Computed values

NaAuCdS<sub>2</sub> (P3m1, trigonal) / PBEsol / softest optical mode frequency at q = 0 (negative if unstable): 30.23 cm^-1
TiAg2Sb (P4/mmm) / MS-B86bl / formation energy per atom: -0.15 eV/atom
CdIn2SiO6 (R3), +2.25% biaxial strain in the (0001) plane / r²SCAN / strain component in the direction normal to (0001): -1.839 %
Ti6N (P-31m), +0.5% biaxial strain in the (0001) plane / MS-PBEl / cell volume per atom: 15.7 Å³ per atom
Mg<sub>2</sub>Ni (I4/mcm, tetragonal) / PBEsol (remark: without LO-TO splitting) / top zone-centre optical mode: 290 cm^-1
N<sub>4</sub>S<sub>5</sub> (P2<sub>1</sub>, monoclinic) / r2SCAN+D3(BJ) / softest optical mode frequency at q = 0 (negative if unstable): 44.31 cm^-1
N<sub>2</sub>S<sub>3</sub>O<sub>2</sub> (C2/c, monoclinic), external pressure of 2 GPa / HSE06+D3(BJ) / calculated E<sub>gap</sub>: 2.14 eV
In<sub>5</sub>As<sub>3</sub>SO<sub>2</sub> (Pmm2, orthorhombic), uniaxial [100] strain of -0.8% / PBEsol / softest optical mode frequency at q = 0 (negative if unstable): -30.53 cm^-1
KNa2VO4 (I-42m), at 7.5 GPa / r²SCAN (remark: without LO-TO splitting) / top zone-centre optical mode: 859 cm^-1
KBa<sub>2</sub>AgBr<sub>6</sub> (R3, rhombohedral) / MACE-MPA-0 (machine-learned potential) / bulk modulus: 19 GPa
BaPdCdGa (R3m, rhombohedral), uniaxial [0001] strain of -2% / r²SCAN / average Poisson strain: 0.513 %
Ru2Ni4Al3Ge3 (I4/mmm) / r²SCAN / formation energy per atom: -0.40 eV/atom
LuTaSe4 (P2/c) / HSE06 / distance from lutetium to the closest atom in its first coordination shell: 2.839 angstrom / largest Lu–ligand distance in the first coordination shell: 3.042 angstrom
Ni<sub>2</sub>InSn (Cmcm, orthorhombic) / rSCAN / mean density of states in a window of roughly ±0.2 eV centred on E<sub>F</sub>: 0.276 states/eV per atom
La2PdCu (Fm-3m) / r2SCAN+SOC (remark: doubtful) / average electron speed at the Fermi level: 3.839 10⁵ m/s
Sc<sub>2</sub>GaAl<sub>2</sub>N<sub>5</sub> (R-3m, rhombohedral) / HSE06 / calculated minimum direct band gap: 2.730 eV / directionally averaged hole effective mass (harmonic mean): 0.590 m_0
Cd<sub>2</sub>Hg<sub>2</sub>SeTe<sub>3</sub> (Pmm2, orthorhombic) / PBE0 / calculated E<sub>gap</sub>: 1.16 eV
La2ZrTiGe2 (Immm) / PET-OMat-S (machine-learned potential) / cell volume per atom: 24.6 Å³ per atom
gallium nitride, under biaxial strain of +3% in the (11-20) plane / r²SCAN / cell volume per atom: 11.9 Å³ per atom [experimental value: unstrained GaN (P63mc): volume = 11.52 Å³/atom (diffraction)]
CaPdZn6 (P4/mmm) / HSE06 / bulk modulus: 60 GPa
Ti<sub>2</sub>HgCl<sub>4</sub> (C2/m, monoclinic) / LDA / G<sub>Hill</sub>: 14.59 GPa / E<sub>VRH</sub>: 36.97 GPa / ν (Hill average): 0.267 / speed of sound (longitudinal, polycrystalline): 3.142 km/s / transverse sound velocity v<sub>t</sub> of the polycrystalline aggregate: 1.772 km/s
GaAlS<sub>3</sub> (Cc, monoclinic), uniaxial [001] strain of +1.5% / r2SCAN+D3(BJ)-ATM (remark: without LO-TO splitting) / top zone-centre optical mode: 505 cm^-1
SiSn (I2<sub>1</sub>2<sub>1</sub>2<sub>1</sub>, orthorhombic) / TASK / calculated minimum direct band gap: 0.844 eV
GaAl<sub>2</sub>B<sub>2</sub>N<sub>5</sub> (Imm2, orthorhombic), external pressure of 8 GPa / PBEsol (remark: without LO-TO splitting) / top zone-centre optical mode: 1014 cm^-1